Computed values

Compound, Symmetry, Case, Theory, Volume per atom [Å³/atom], observed
vanadium molybdenum carbide VMoC, P3m1, -1% isotropic strain within the (112̄0) plane, r2SCAN, 11.5, -
Cu2O, Fm-3m, -, PBE+D4, 11.3, Cu2O (Pn-3m): volume 12.96 Å³/atom (diffraction)
scandium zinc tin oxide Sc₂ZnSnO₆, P6̄m2, -, PBE, 12.5, -
hafnium niobium germanide HfNb₃Ge₄, Pmmn, -, PBEsol, 16.9, -
zirconium nitride Zr₂N, P4₂/mnm, -, PBE, 16.4, -
Si2CGe, Pm, -, PBEsol, 15.8, -
NbTaCN, Pmm2, +1.2% isotropic strain within the (010) plane, PET-OMat-S (machine-learned potential), 11.5, -
AlB₅N₆, P3m1, -, MACE-MPA-0 (machine-learned potential), 6.7, -
ordered NbWS₀.₅Se₃.₅, Pm, -2% isotropic strain within the (001) plane, PBE+D3(BJ), 19.5, -
Fe-Co compound FeCo₇, Cmm2, uniaxially strained by -2% along [010], EAM (force field), 11.1, -
Cu₃Br₂I, I4/mmm, -, MACE-MPA-0 (machine-learned potential), 21.3, -
strontium titanium tin oxide Sr₂TiSnO₆, I4/m, uniaxially strained by +1.5% along [001], PET-MAD-S 1.6 (machine-learned potential), 12.7, -
fluorite-type cobalt disilicide, Fm3̄m, -1.5% isotropic strain within the (110) plane, vdW-DF2, 13.5, unstrained CoSi2 (Fm-3m): volume 12.87 Å³/atom (diffraction)
chalcopyrite copper indium diselenide, I4̄2d, -, PBE+D4, 24.6, "volume 24.30 Å³/atom (293 K, diffraction)"
GeSnO3, Amm2, -, PBE, 13.9, -
ordered W₀.₅Mo₀.₅S₂, C2/m, pressure: 3 GPa, GFN1-xTB (tight binding), 16.5, -
ordered Hf₀.₇₅Ti₀.₂₅O₂, Pmm2, -, PET-MAD-S 1.6 (machine-learned potential), 10.9, -
ordered In₀.₅Sc₀.₅N, P4/mmm, -, PBE, 12.4, -
SrCa₂P₂O₈, R3̄m, uniaxially strained by +2.4% along [0001], r2SCAN+rVV10, 11.8, -
Ag2CuSn, P21/m, +1% uniaxial strain along [001], PBE, 17.8, -
lanthanum tantalate, P4̄m2, -, MACE-MPA-0 (machine-learned potential), 12.6, LaTaO4 (Cmc21): volume 13.63 Å³/atom (diffraction)
Ge3HfO8, C2/m, -, PBE, 10.5, -
alpha-boron suboxide, -, uniaxially strained by -4.5% along [0001], PBEsol, 7.0, unstrained B6O (R-3m): volume 7.34 Å³/atom (diffraction)
strontium titanate, Imma, -0.8% isotropic strain within the (001) plane, PBE, 12.1, unstrained SrTiO3 (Pm-3m): volume 11.91 Å³/atom (diffraction)